Q: What does optB88-vdW give for WMoTe4 (space group Pmn21) (+0.5% biaxial strain in the (001) plane)?
A: The calculated band gap is 0.0 eV.

Q: What does SevenNet-0 (machine-learned potential) give for rhombohedral AlNiY2O6 (space group R-3) (ε_biax = -1% in the (0001) plane)?
A: The V/N is 11 Å^3/atom.

Task: estimate the DFT-PBE result for a sheet of Sn2Se3S.
Answer: electron affinity 5.4 eV

Task: estimate the PBEsol0 result for NiTa2O6 (space group P-1).
Answer: maximum spin magnetic moment on a single atom 1.687 μB
As measured, NiTa2O6 (P42/mnm) has an ordered moment of 1.6 μB (for Ni, 1.5 K, neutron powder diffraction).

Task: estimate the MACE-MPA-0 (machine-learned potential) result for rhombohedral ordered Mg0.5Zn0.5O (space group R-3m).
Answer: structural energy difference relative to the P4/mmm form 8.24 meV per atom

Q: What does DFT (r2SCAN) give for cubic TiMg4SiO8 (space group F-43m)?
A: The calculated density is 3.589 g/cc, the mean distance to the closest neighbouring atom is 1.831 angstrom, the a is 8.230 angstrom and the average Ti-site bond length (4 nearest neighbors) is 1.823 angstrom.

Q: What does MACE-MPA-0 (machine-learned potential) give for Ir4Ni4Ge3Si5 (space group Pm)?
A: The V/N is 14 Å^3/atom.

Q: What does DFT-PBE give for orthorhombic zirconium(IV) silicate (ZrSiO4) (space group Ima2) (under 3 GPa pressure)?
A: The V/N is 19 Å^3/atom.
As measured, ZrSiO4 (I41/amd) at ambient pressure has a volume of 10.99 Å³/atom (diffraction).